First-principles data

Formula	Symmetry	System	Theory	Remark	Result	experimental value
Lu$_{2}$ScCd$_{9}$	P-3m1	-	PBE	-	formation energy -0.19 eV/atom	-
AuSe$_{2}$NbO$_{7}$	Cmcm	-	PBE+D3(BJ)	-	lowest optical phonon at the zone centre (negative if imaginary) -152.6 cm⁻¹	-
PdTeSe	P3m1	under biaxial strain of +1.5% in the (0001) plane	PBE+D2	doubtful	mean Fermi velocity 5.747 10⁵ m/s	-
TaPtSi	F-43m	on the lattice of TaNiSi	MACE-MPA-0 (machine-learned potential)	without LO-TO splitting	highest zone-center phonon frequency 335 cm-1	-
CGeSi	Imma	-	PET-OMat-S (machine-learned potential)	-	formation energy 0.66 eV/atom	-
fcc Ca	Fm-3m	at 1 GPa	LDA	-	volume 36.0 Å³/atom	Ca (Fm-3m) at ambient pressure: volume = 43.93 Å³/atom (298 K, diffraction)
Ag	Fm-3m	-	PBEsol	-	volume 16.7 Å³/atom	volume = 17.06 Å³/atom (diffraction)
Ru$_{2}$SnSi	P-6m2	-	PBEsol	-	density of states within about 0.4 eV of the Fermi level 1.116 states/eV per atom	-
AsSbSe$_{3}$	Pnma	-	LDA	-	volume 24.6 Å³/atom	-
GaAl$_{3}$P$_{3}$As	R3m	uniaxial [0001] strain of +3%	MACE-MPA-0+D3(BJ) (machine-learned potential)	-	volume 21.1 Å³/atom	-
Si$_{3}$H	-	atomically thin sheet	HSE06	-	calculated smallest direct gap 2.225 eV	-
MgMnTe$_{2}$	P3m1	-	PBEsol	not the ground state	density 4.361 g/cm³; mean distance to the nearest neighbour 2.717 Å; lattice constant a 4.497 Å; lattice constant c 7.269 Å; mean distance from the Mn site to its 4 nearest neighbours 2.712 Å	-